Calculations on NiTaB (space group Cmcm) with PBEsol+DMFT yield a largest lasting moment of a d shell in the paramagnet of 0.061 μB, a largest instantaneous moment of a d shell of 1.044 μB and a mass enhancement of the quasiparticles of 1.201.
Calculations on Sr2Pd2Al (space group Fdd2) with DFT-PBEsol yield a density of states within about 0.2 eV of the Fermi level of 0.536 states/eV per atom.
With hybrid DFT (HSE06), we obtain for Al6Cu2CoRu (space group P3m1) (remark: without LO-TO splitting) a top optical phonon of 396 cm-1.
Calculations on Pt5Gd2Si2 (space group P4/mmm) with DFT-PBEsol yield a lowest optical phonon at the zone centre (negative if imaginary) of 70.80 cm⁻¹.
Calculations on C4H12Ag2N4O8Pt (space group P21/c) (0.5 GPa) with HSE06+D3 yield a longest distance from H to its first shell of neighbours of 1.020 Å and a change in volume of -2.981 %.
With rVV10, we obtain for C22H19NOSe (space group P1) a volume of 10.0 Å³/atom. Experiment gives it a volume of 10.32 Å³/atom (100 K, diffraction).
Calculations on CaYPd2As2 (space group P-3m1) with PET-OMat-S (machine-learned potential) yield an elastic constant C44 of 25.02 GPa, a Poisson's ratio (Hill average) of 0.351, a longitudinal speed of sound in a polycrystal of 4.184 km/s, a transverse speed of sound in a polycrystal of 2.006 km/s and an elastic Debye temperature of 242.4 K.
Calculations on Pt3PdSc4 (space group R-3m) (lattice fixed to that of Sc4PdNi3) with DFT-PBEsol yield a density of states within about 0.2 eV of the Fermi level of 0.627 states/eV per atom.